Lattice constant a, by material and method

delta-Al3Ni2 (P-3m1). Measurements give 4.036 Å, 4.04 Å (δ, hP5), 4.03 Å (D5_13) and 4.036 Å. Calculations give 3.998 Å with PBEsol, 4.042 Å with PBE and 4.002 Å with r2SCAN.

MgO (Fm-3m). Experiment gives 4.2 Å (fcc) and 4.212 Å (fcc, 298 K). Calculations give 4.201 Å with HSE06, 4.162 Å with LDA, 4.202 Å with PBE0, 4.253 Å with PBE, 4.211 Å with PBEsol, 4.175 Å with r²SCAN0, 4.252 Å with rVV10 and 4.195 Å with r2SCAN.

GeSe2 (I-42d). Experiment gives 5.731 Å (powder X-ray diffraction). Calculations give 6.056 Å with PBE, 5.957 Å with r2SCAN and 6.011 Å with HSE06.

brown phase BaNd2CuO5. In the lab it is 6.695 Å (diffraction) and 6.703 Å (diffraction). Calculations give 6.789 Å with B3LYP, 6.709 Å with HSE06, 6.72 Å with r2SCAN, 6.67 Å with PBEsol, 6.764 Å with PBE, 6.607 Å with LDA, 6.71 Å with PBE0 and 6.711 Å with revPBE+D3.